Compound & Symmetry & Case & Functional & Computed E_gap [eV] & observed \\
\hline
Sr3CaSO3 & No. 221 & - & SG4 & 2.60 & - \\
Lu2Pd2Si & Immm & - & r²SCAN+SOC & 0.00 & - \\
kawazulite (Bi2Te2Se) & - & +3% [1-100] uniaxial strain & HSE06+D3(BJ) & 0.23 & Bi2Te2Se (R-3m): band gap = 0.3 eV (n-type) \\
BaSrCdMoO6 & No. 216 & lattice fixed to that of BaSrZnMoO6 & hybrid DFT (HSE06) & 3.54 & - \\
Ga2AlPN2 & No. 44 & - & hybrid DFT (HSE06) & 0.69 & - \\
Zr3N4 & No. 166 & +1.6% (0001) biaxial strain & GW (G₀W₀@HSE06) & 1.74 & unstrained Zr3N4 (phase not stated): band gap = 2.2 eV (approximate value) \\
rhombohedral BiAlO3 & - & +2.4% (11-20) biaxial strain & DFT (r2SCAN) & 3.40 & - \\
RbNa2As & No. 166 & - & CAM-B3LYP & 2.80 & - \\
Li2TiSe3 & No. 44 & - & hybrid DFT (HSE06) & 2.47 & - \\
CaFeOTe & No. 11 & - & hybrid DFT (HSE06) & 2.48 & - \\
NiCu2In4 & No. 166 & +1% (0001) biaxial strain & AM05 & 0.00 & - \\
Au3Cu2Sn & No. 155 & - & hybrid DFT (HSE06) & 0.00 & - \\
Cd2Hg2SSeTe2 & Cmm2 & - & hybrid DFT (HSE06) & 0.58 & - \\
InB3P4 & No. 160 & external pressure of 10 GPa & HSE12 & 0.00 & - \\
MgAgAs-type LuNiSb & - & external pressure of 2 GPa & DFT (r2SCAN) & 0.32 & - \\
ZnAlPS & No. 160 & +1% (10-10) biaxial strain & hybrid DFT (HSE06) & 2.92 & - \\
As2Se3 & R-3m & +3.6% biaxial strain in the (0001) plane, other dimensions held & HSE06+D3 & 0.62 & unstrained As2Se3 (amorphous): optical gap = 1.8 eV (300 K, optical absorption) \\
TaNbTi2C2 & No. 156 & lattice fixed to that of TaNbMo2C2 & HSEsol & 0.00 & - \\
TaSi2 & No. 129 & lattice fixed to that of TaGe2 & DFT (PBEsol) & 0.00 & unstrained TaSi2 (P6222): band gap = 0 eV (a metal, no gap) \\
Te2Se & No. 186 & - & r²SCAN+D3(BJ) & 0.61 & - \\
Hf2Nb2CN3 & Pmm2 & - & hybrid DFT (HSE06) & 0.00 & - \\
Pb2SnSe2Te & P3m1 & - & GW (G₀W₀@HSE06) & 0.67 & - \\
Ca4SnTe5 & No. 139 & - & DFT (PBEsol) & 0.65 & - \\
Li2O & No. 225 & - & hybrid DFT (HSE06) & 6.61 & optical gap = 6.6 eV (optical absorption) \\
MgPtTe & No. 216 & - & DFT (PBEsol) & 0.00 & - \\
LaAuAs & No. 109 & - & SCAN+rVV10 & 0.00 & - \\
ordered InP0.2Sb0.8 & No. 82 & - & HSE12 & 0.63 & - \\
Cu2HOCl & No. 99 & - & GW (G₀W₀@HSE06) & 2.12 & - \\
TiNiGe & No. 62 & +1.5% (001) biaxial strain & hybrid DFT (HSE06) & 0.00 & - \\
BeCdZn2Te4 & No. 115 & - & DFT (LDA) & 1.16 & - \\
Ba2Ca2ZnCdS6 & Amm2 & - & hybrid DFT (HSE06) & 3.21 & - \\
NiZnAs & No. 216 & - & LAK & 0.00 & - \\